Benchmark for Ce2Zn17 (R-3m)

### Band gap
| source | value | notes |
|---|---|---|
| LDA (VWN) | 0.00 eV | calculated |
| MS-B86bl | 0.00 eV | calculated |
| DFT-LDA | 0.00 eV | calculated |
| PBEsol+SOC | 0.00 eV | calculated |
| DFT (PBEsol) | 0.00 eV | calculated |
| r2SCAN meta-GGA | 0.00 eV | calculated |
| DFT (PBE) | 0.00 eV | calculated |
| lab | 0 eV | a metal, no gap |

### Lattice constant a
| source | value | notes |
|---|---|---|
| DFT (PBE) | 9.054 Å | calculated |
| DFT (PBEsol) | 8.875 Å | calculated |
| lab | 9.091 Å | diffraction |

### Volume
| source | value | notes |
|---|---|---|
| r2SCAN meta-GGA | 15.99 Å³/atom | calculated |
| DFT (PBEsol) | 15.56 Å³/atom | calculated |
| DFT (PBE) | 16.53 Å³/atom | calculated |
| MACE-MPA-0 (machine-learned potential) | 16.41 Å³/atom | calculated |
| PET-OMat-S (machine-learned potential) | 16.55 Å³/atom | calculated |
| lab | 16.68 Å³/atom | diffraction |

### Lattice constant c
| source | value | notes |
|---|---|---|
| DFT (PBE) | 13.27 Å | calculated |
| DFT (PBEsol) | 13 Å | calculated |
| lab | 13.285 Å | diffraction |